Compound; Space group; System; Method; Remark; Result; observed
O16Si3Sn9; C222, #21; ε_biax = +3% in the (001) plane; r2SCAN+rVV10; -; calculated bandgap energy 1.97 eV; -
AsGaInSb; Pmm2, #25; -; SCAN; -; atomic volume 28.5 A^3/atom; -
Mo2Se3Te; P3m1; -0.75% uniaxial strain along [0001]; DFT (LDA); -; "strain energy per atom 0.241 meV atom⁻¹; uniaxial stress (+ tensile, − compressive) -0.510 GPa"; -
Li2Ag; P6/mmm; -; DFT-PBEsol; -; "electronic DOS in a window of about ±0.2 eV centered on the Fermi energy 0.342 states/eV per atom; ⟨v_F⟩ 7.846 10⁵ m/s; G_VRH 14.99 GPa; Young's modulus E in the Hill approximation 39.67 GPa; elastic constant C11 53.69 GPa; elastic constant C12 26.27 GPa"; -
4H-tin disulfide; -; ε_biax = -1.6% in the (0001) plane; PBE+D3(BJ); -; atomic volume 22.2 A^3/atom; -
GeCr2SiTe6; R3; +1.5% shear strain between [1-100] and [11-20]; rVV10; -; "maximum site-projected spin moment 2.994 μ_B; strain energy per atom 0.682 meV atom⁻¹; σ_shear 0.504 GPa"; -
CoFeNiPt; Pmmm, #47; -; DFT-PBE; -; net magnetic moment μ 1.39 μ_B/atom; CoFeNiPt (alloy, Fm-3m): saturation moment per atom 1.452 μB (50 K, isothermal magnetization)
alpha-boron suboxide; -; uniaxial strain ε = +0.8% along [1-100]; HSE06@PBE; -; calculated bandgap energy 2.81 eV; -
BrClK2; R-3m, #166; -; DFT (LDA); -; CBM effective mass 0.38 m0; -
phosphorus trichloride; P63, #173; -; r2SCAN+D3(BJ); doubtful; m_h* (harmonic average over directions) 2.905 m0; -
S3Se5W4; P3m1, #156; 25% unlike-species pairs, P3m1 ordering; GFN1-xTB (tight binding); -; ΔE relative to the P3m1 ordered structure (30% unlike pairs) -4.072 meV atom⁻¹; -
AlGaN2; P3m1, #156; uniaxial strain ε = -1% along [1-100]; HSE06@PBE; -; calculated minimum direct band gap 4.197 eV; -
Cu2PbPAs; P4mm; -; DFT-PBE; -; enthalpy of formation 0.07 eV/atom; -
N2NbTa; Pm, #6; -; DFT-PBEsol; -; calculated bandgap energy 0.00 eV; -
Mg2ScAl3O8; R-3m; -; MACE-MPA-0 (machine-learned potential); -; "elastic constant C44 76.37 GPa; Hill-averaged Poisson ratio 0.282; longitudinal sound velocity v_l (polycrystalline) 9.144 km/s; S-wave velocity of the polycrystalline material 5.040 km/s; Debye temperature derived from elastic moduli 767.5 K"; -
indium nitride; -; -; rev-vdW-DF2; doubtful; "elastic constant C44 44.08 GPa; Hill-averaged Poisson ratio 0.320; empirically predicted hardness H_V 7.631 GPa; longitudinal sound velocity v_l (polycrystalline) 5.372 km/s; S-wave velocity of the polycrystalline material 2.763 km/s; Debye temperature derived from elastic moduli 364.4 K"; "nanoindentation hardness 8.8 GPa (295 K, nanoindentation on the basal faces), Debye temperature 660 K (calorimetric, fit over narrow temperature range, heat capacity Debye fit); InN (P63mc): C44 55 GPa (film, grazing-incidence inelastic x-ray scattering)"
Ti4Al2CN; P-3m1; -; DFT-PBE; -; N(E_F) 0.500 states/eV per atom; -
niobium phosphide; Fm-3m, #225; -; DFT-PBE; -; atomic volume 16.3 A^3/atom; -
Cd2PbSe4Zn; P3m1, #156; external pressure of 3 GPa; PET-OMAD-S (machine-learned potential); -; atomic volume 27.0 A^3/atom; -
YSc4GaN6; P4mm; -1% uniaxial strain along [001]; SevenNet-l3i5+D3(BJ) (machine-learned potential); -; atomic volume 11.6 A^3/atom; -
cadmium sulfide; P63/mmc, #194; -; GW (G₀W₀@PBE); -; calculated minimum direct band gap 1.129 eV; CdS (P63mc): band gap 2.42 eV (bulk)
BaSrTi2O6; Fm-3m; +1.5% uniaxial strain along [111]; DFT-HSE06; -; calculated minimum direct band gap 3.250 eV; BaSrTi2O6 (alloy, Pm-3m): smallest direct gap 3.96 eV (film, optical transmittance)
GaInS3; R32, #155; ε_biax = -0.8% in the (0001) plane; DFT-PBEsol; -; "m_h* (harmonic average over directions) 0.609 m0; strain energy per atom 1.454 meV atom⁻¹; average in-plane stress (σ_xx + σ_yy)/2 (tensile > 0) -1.400 GPa"; -
zirconia; P42/nmc, #137; ε_biax = -1.5% in the (110) plane; DFT-PBE; -; "a-axis length 3.607 angstrom; lattice constant c 5.201 angstrom; calculated density 6.049 g/cm^3; mean NN distance 2.080 angstrom; shortest Zr–neighbor distance in the first coordination shell 2.080 angstrom; longest center-to-vertex distance in the Zr coordination polyhedron 2.080 angstrom"; "unstrained ZrO2 (P42/nmc): a = 3.599, c = 5.159 Å (powder X-ray diffraction); unstrained ZrO2 (tetragonal, P42/nmc): density 6.1 g/cm³ (high-temperature form)"